Computed values

- rhombohedral Re2W4C5 (R-3m): r2SCAN shear elastic modulus 278 GPa, Young's modulus 679 GPa
- orthorhombic CrMnTe2 (Pmma): PBE E_f -0.04 eV atom⁻¹
- tetragonal Mo2Rb2OBr6 (I4/mmm): r²SCAN+U+rVV10 maximum local magnetic moment 1.34 Bohr magnetons, saturation magnetisation μ_0M_s 0.00 T
- monoclinic TaSbO4 (C2/c): HSE06 calculated minimum direct energy gap 3.55 eV; vs expt.: TaSbO4 (Pna21): band gap = 3.7 eV (powder, diffuse reflectance)
- monoclinic RhCsF4 (C2/c): HSE06 calculated VBM–CBM gap 2.69 eV
- tetragonal SrB2C2 (I4/mcm): r2SCAN theoretical density 3.73 g cm⁻³, energy above the lowest-energy combination of other phases -38 meV atom⁻¹, crystal binding energy relative to isolated atoms 6.26 eV atom⁻¹
- rhombohedral ZrK3BBr10 (R3m): r2SCAN atomic volume 41.2 Å^3/atom
- SrGeN2 (I-42d): HSE06 E_f -0.57 eV atom⁻¹